{"compound": "WS2", "space_group": "P63/mmc", "system": "sheet, 1 layer", "method": "DFT-LDA", "electron affinity [eV]": 4.04, "lab value": "WS2 (R3m): electron affinity 3.62 eV (film, 1 layer, inverse photoemission with UPS)"}
{"compound": "Hf2VRh", "space_group": "P4/mmm", "system": "(110) surface, 9.1 Å film", "method": "GGA-PBEsol", "density of states within about 0.2 eV of the Fermi level [states/eV per atom]": 1.060}
{"compound": "In2PO5", "space_group": "P-1", "method": "MACE-MPA-0 (machine-learned potential)", "volume [Å³ per atom]": 13.2, "lab value": "volume 12.28 Å³/atom (diffraction)"}
{"compound": "TaNb2N3", "space_group": "P-6m2", "system": "Nb_Ta^0 defect, 24-atom supercell, referenced to the pure elements", "method": "GGA-PBE", "remark": "doubtful: it includes the strain energy of another functional's geometry", "formation energy [eV]": -0.03}
{"compound": "Na3MnCPO7", "space_group": "P21/m", "method": "r²SCAN", "volume [Å³ per atom]": 11.8, "lab value": "volume 12.01 Å³/atom (300 K, diffraction)"}
{"compound": "theta-alumina", "method": "rigid-ion Morse (force field)", "volume [Å³ per atom]": 8.9, "lab value": "volume 9.37 Å³/atom (diffraction)"}
{"compound": "ScNbB2(100) surface", "space_group": "Pmn21", "system": "7.9 Å thick film", "method": "r²SCAN", "density of states within about 0.2 eV of the Fermi level [states/eV per atom]": 0.364}
{"compound": "Ag3In2BiO6", "space_group": "C2/m", "system": "(010) surface, 15.3 Å film", "method": "GGA-PBEsol", "ionization energy [eV]": 5.09}
{"compound": "Pd2GeSi", "space_group": "P21/m", "method": "MACE-MPA-0 (machine-learned potential)", "volume [Å³ per atom]": 15.5}
{"compound": "TaWSSe3", "space_group": "P3m1", "system": "Bi substituting for S, 1 in 4", "method": "DFT-LDA", "remark": "doubtful: it includes the strain energy of another functional's geometry", "substitution energy [eV]": 2.73}
{"compound": "strontium fluoride", "system": "(111) surface slab, ~10 Å thick, outermost F replaced by H", "method": "revPBE", "electron affinity [eV]": 1.06}
{"compound": "Pt10AuAlP2", "space_group": "Pmmm", "method": "GGA-PBE", "remark": "doubtful", "density of states within about 0.4 eV of the Fermi level [states/eV per atom]": 0.461}
{"compound": "Mg7ZnO8", "space_group": "P2/m", "system": "Li_Mg defect (site 3 of 5), doped with 14.3% lithium", "method": "optB88-vdW", "net spin moment of the cell [μB]": 0.999, "largest spin moment on one atom [μB]": 0.215}
{"compound": "W2GeSi3", "system": "(010) film, about 12 Å thick ({110} on the underlying tetragonal axes), with Hf for the outermost Ge", "method": "GGA-PBE", "work function [eV]": 4.11}
{"compound": "In2AlP3", "space_group": "I-4m2", "method": "HSE06@PBE", "theoretical smallest direct gap [eV]": 2.108}
{"compound": "In3Al2As2Sb3", "space_group": "Imm2", "system": "(100) surface, 8.9 Å film", "method": "GGA-PBE", "theoretical smallest direct gap [eV]": 0.764}
{"compound": "Hf2ZrTiCl12", "space_group": "P-31m", "method": "PBE+D3(BJ)", "formation energy [eV per atom]": -1.82}
{"compound": "CoNiSi4", "space_group": "R-3m", "system": "Sn_Si defect (10-fold site), 1 of 16 replaced", "method": "DFT-LDA", "density of states within about 0.4 eV of the Fermi level [states/eV per atom]": 0.202}
{"compound": "Sr2ZnN2", "space_group": "Fmmm", "method": "LDA+U", "volume [Å³ per atom]": 18.0, "lab value": "Sr2ZnN2 (I4/mmm): volume 19.24 Å³/atom (diffraction)"}
{"compound": "Hf5C2N3", "space_group": "I4/mmm", "method": "PET-MAD-S 1.6 (machine-learned potential)", "lowest optical phonon at the zone centre (negative if imaginary) [cm⁻¹]": 79.59}
{"compound": "Ti2TaNbRu4", "space_group": "P4/mmm", "system": "Ru_Ti^0 defect (site 2 of 2), 32-atom supercell, referenced to the pure elements", "method": "r²SCAN", "remark": "doubtful: it includes the strain energy of another functional's geometry", "formation energy [eV]": 1.44}
{"compound": "Ta4VC5", "space_group": "R-3m", "method": "GGA-PBE", "lattice constant a [Å]": 3.136, "lattice constant c [Å]": 38.10}
{"compound": "TiTaAgAl3(010) surface", "space_group": "Amm2", "system": "6.0 Å thick film", "method": "GGA-PBE", "density of states within about 0.2 eV of the Fermi level [states/eV per atom]": 0.623}
{"compound": "In2Al5AsSb3P3", "space_group": "Cm", "method": "PET-MAD-S 1.6 (machine-learned potential)", "bulk modulus [GPa]": 60}